DFT (PBEsol) predicts that HfTi3Si2Ge2 in Pm (+1% uniaxial strain along [100]) has a longest distance from Ti to its first shell of neighbours of 2.934 Å and a mean transverse strain of -0.240 %.
PBE+D4 predicts that Al2AsSb in P-4m2 has an elastic constant C13 of 46.18 GPa, an elastic constant C33 of 93.98 GPa and an elastic constant C44 of 44.83 GPa.
PBE+D2 gives CaMn2Se3 in P-3m1 (remark: not the ground state; doubtful: it includes the strain energy of another functional's geometry) a formation energy of -0.91 eV per atom.
DFT (PBEsol) gives Y4Sc2AlInN8 in Pm (remark: doubtful: it includes the strain energy of another functional's geometry) a formation energy of -1.51 eV per atom.
DFT-LDA gives Sc6InN7 in R-3m (remark: doubtful: it includes the strain energy of another functional's geometry) a formation energy of -2.03 eV per atom.
SevenNet-0 (machine-learned potential) gives BaSrRu2O6 in Imm2 a lowest optical phonon at the zone centre (negative if imaginary) of 47.26 cm⁻¹.
r2SCAN meta-GGA gives In5P2As3 in Imm2 (+0.75% biaxial strain in the (010) plane) a volume of 27.6 Å³ per atom.
PW91 gives HfFe6Si6 in P6/mmm (remark: not the ground state) a net magnetic moment of 0.60 μB per atom.
DFT-LDA predicts that Ga2NP in P4/mmm has a density of states within about 0.2 eV of the Fermi level of 0.397 states/eV per atom and a mean Fermi velocity of 5.759 10⁵ m/s.
SevenNet-0 (machine-learned potential) gives HfZr3S8 in I-42m a bulk modulus of 115 GPa.
PET-OMAD-S+D3(BJ) (machine-learned potential) gives Mo4SSe7 in Cm (at 2 GPa) a volume of 17.9 Å³ per atom.
DFT (PBE) predicts that ZrFeH2 in Cmcm has a formation energy of -0.26 eV per atom.
DFT (PBEsol) gives ScInGa2O6 in R3 (at 3 GPa) a lattice constant a of 5.200 Å, a lattice constant c of 13.67 Å, a density of 6.150 g/cm³, a mean distance to the nearest neighbour of 1.962 Å, a shortest distance from O to its first shell of neighbours of 1.931 Å and a longest distance from O to its first shell of neighbours of 2.246 Å.
DFT (PBE) predicts that Nb2CSn MAX phase has a density of states within about 0.2 eV of the Fermi level of 0.451 states/eV per atom.
SevenNet-0 (machine-learned potential) predicts that Na2PO8F in P3 (remark: doubtful; without LO-TO splitting) has a highest zone-center phonon frequency of 1077 cm⁻¹.
DFT-LDA gives CdZnSe2 in R3m (+2% biaxial strain in the (0001) plane) a lattice constant a of 4.171 Å, a lattice constant c of 19.93 Å, a density of 5.571 g/cm³, a mean distance to the nearest neighbour of 2.479 Å, a shortest distance from Cd to its first shell of neighbours of 2.589 Å and a longest distance from Cd to its first shell of neighbours of 2.605 Å.
DFT (PBE) gives EuGa4 in I4/mmm (+4.5% biaxial strain in the (001) plane) a strain normal to the (001) plane of -3.742 %.
PBE+D3(BJ)-ATM gives β-GaN (+2.4% biaxial strain in the (001) plane, other dimensions held) a lowest optical phonon at the zone centre (negative if imaginary) of 490.3 cm⁻¹.
DFT (PBEsol) predicts that HfZrN2 in P4/mmm has a volume of 11.6 Å³ per atom.
optB86b-vdW predicts that PdNi3Si2 in P-3m1 has a density of states within about 0.2 eV of the Fermi level of 0.551 states/eV per atom.
PET-OMAD-S (machine-learned potential) gives beta-Si3N4 a formation energy of -1.25 eV per atom. When it is measured, the formation enthalpy is -828 kJ/mol, or -1.226 eV/atom (powder, 298.15 K, fluorine combustion calorimetry).
DFT (PBEsol) predicts that a two-dimensional crystal of HfSn2Se6 (+0.75% biaxial strain in its plane) has an electron affinity of 5.60 eV.
DFT (PBE) predicts that a two-dimensional crystal of SnSe (+1.5% biaxial strain in its plane) (remark: without LO-TO splitting) has a highest zone-center phonon frequency of 197 cm⁻¹.
TPSS gives Ti2MnSn in Fm-3m (remark: doubtful) a formation energy of -0.15 eV per atom.
PBE+D3(BJ) gives HfSSe in P3m1 (+3% shear strain between [1-100] and [11-20]) an energy relative to the unstrained cell of 3.437 meV/atom and a shear stress of 1.603 GPa.
GW (G0W0 from PBE) gives 3R-MoSSe a calculated band gap of 0.96 eV. As measured, MoSSe (P3m1) has an optical gap of 1.68 eV (film, 1 layer, photoluminescence).
DFT (PBE) predicts that In4SbBi3 in Amm2 has a density of states within about 0.2 eV of the Fermi level of 0.284 states/eV per atom.
MACE-MPA-0+D3(BJ) (machine-learned potential) predicts that CsLuS2O8 in C2/m has a volume of 18.1 Å³ per atom.
PBE+D3(BJ) predicts that Hf4SSe7 in Cm (+2.4% biaxial strain in the (100) plane, other dimensions held) has a mean distance to the nearest neighbour of 2.655 Å, a shortest distance from Se to its first shell of neighbours of 2.683 Å and a longest distance from Se to its first shell of neighbours of 2.703 Å.
DFT (PBE) predicts that Cs6CdZnBr10 in I-42m (+2% biaxial strain in the (001) plane) has a volume of 43.7 Å³ per atom.
DFT (PBEsol) predicts that FeCoNi in Amm2 (+1.5% biaxial strain in the (001) plane) has a longest distance from Ni to its first shell of neighbours of 2.503 Å and a strain normal to the (001) plane of -1.259 %.
LAK predicts that GeSiO4 in P-6m2 has a calculated smallest direct gap of 4.940 eV.